Simulation summary

| Formula | Space group | Theory | Mean atomic volume [A^3/atom] | measured |
|---|---|---|---|---|
| Ag2BaGeSe4 | I222 | hybrid DFT (HSE06) | 27.4 | volume = 26.44 Å³/atom (diffraction) |